Calculated properties

HSE06@PBE predicts that orthorhombic O6 Pb2 Sn1 Zr1 [No. 25] (-1.5% uniaxial strain parallel to [100]) has a theoretical minimum direct band gap of 3.959 eV.
PBEsol predicts that ScCu2GaO4 [P-3m1] has a volume of 11.8 Å³ per atom.
In the lab, Sb2O3 (Fd-3m) shows an optical gap of 4.0 eV (roughly, for indirect transitions, at an unstated temperature, by optical measurements). HSE06@PBE predicts that orthorhombic antimony sesquioxide [No. 43] has a theoretical bandgap energy of 4.13 eV.
PBEsol predicts that rhombohedral ordered Ta0.5Nb0.5C [No. 166] has a volume of 11.0 Å³ per atom.
PW91 gives orthorhombic Cl4 Mn1 Ni1 [No. 65] (shear strain of +1.5% between the [001] and [010] directions) a maximum site-projected spin moment of 4.189 Bohr magnetons, an E(ε) − E(0) of 0.388 meV atom⁻¹ and a τ_shear of 0.416 GPa.
PBE predicts that orthorhombic zirconium monosilicide [No. 65] has an electronic density of states near the Fermi level (within about 0.2 eV) of 0.475 states/eV per atom and an average band velocity magnitude at EF of 4.307 10⁵ m/s.
rSCAN gives VMo2CrN4 [P-6m2] (+5.4% shear strain between [11-20] and [0001]) an electronic density of states near the Fermi level (within about 0.2 eV) of 0.451 states/eV per atom.
PBE predicts that rock-salt TaC [Fm-3m] (remark: without LO-TO splitting) has an ω_max(Γ) of 549 1/cm.